Computed values

* IrO₆RhSr [P3̄1m]: r²SCAN electronic DOS in a window of about ±0.4 eV centered on the Fermi energy 0.639 states/eV per atom, spin polarization P close to the Fermi level 7.26 %, maximum local spin moment 0.508 μ_B
* CrNi₂Sn [Pm3̄m]: r²SCAN (remark: not the ground state) electronic DOS in a window of about ±0.4 eV centered on the Fermi energy 0.670 states/eV per atom, spin polarization P close to the Fermi level 38.06 %, maximum local spin moment 2.938 μ_B
* Al₉NiRu₂Ta₄ [P4mm]: HSE electronic DOS in a window of about ±0.4 eV centered on the Fermi energy 0.455 states/eV per atom
* As₅Ce [P2₁/m], at 4.5 GPa: PBEsol+SOC electronic DOS in a window of about ±0.4 eV centered on the Fermi energy 1.372 states/eV per atom, maximum local spin moment 0.113 μ_B, largest magnitude of the atomic orbital moment μ_L 0.098 μ_B
* FeI₄Li [P2/m], spin-unpolarized: rev-vdW-DF2 electronic DOS in a window of about ±0.4 eV centered on the Fermi energy 1.218 states/eV per atom, ΔE relative to the FM-initialized calculation 281.2 meV per Fe atom
* Rh6CoNiAl8 [I4/mmm]: r²SCAN electronic DOS in a window of about ±0.4 eV centered on the Fermi energy 0.357 states/eV per atom
* BaBi₄Cd₄S₂Sr₃ [Amm2]: vdW-DF-cx electronic DOS in a window of about ±0.4 eV centered on the Fermi energy 0.364 states/eV per atom
* HfTi2PdNi3P4 [Pm], -2% biaxial strain in the (001) plane: optB88-vdW electronic DOS in a window of about ±0.4 eV centered on the Fermi energy 0.366 states/eV per atom
* BaSr2CaMg4Co4Sn8 [I4/mmm], on the lattice of BaSr2CaMg4Co4Ga8: HSEsol electronic DOS in a window of about ±0.4 eV centered on the Fermi energy 0.327 states/eV per atom
* Ga₃Np [P4/mmm], uniaxial [110] strain of +1.5%: GGA-PBEsol (remark: not the ground state) electronic DOS in a window of about ±0.4 eV centered on the Fermi energy 1.724 states/eV per atom, maximum local spin moment 3.329 μ_B, ΔE vs. the undeformed cell 1.704 meV per atom, σ (uniaxial, tension positive) 2.027 GPa; vs observed: unstrained Ga3Np (Pm-3m): ordered moment = 1.56 μB (polycrystal, for Np, 237Np Mössbauer hyperfine field)
* Co₇Fe₂Pt₃ [Cm], -3% (001) biaxial strain: r²SCAN electronic DOS in a window of about ±0.4 eV centered on the Fermi energy 0.792 states/eV per atom, spin polarization P close to the Fermi level -65.55 %, maximum local spin moment 2.961 μ_B
* C₁₈H₁₀F₂N₂O₄ [P1̄], at 2 GPa: rVV10 electronic DOS in a window of about ±0.4 eV centered on the Fermi energy 0.082 states/eV per atom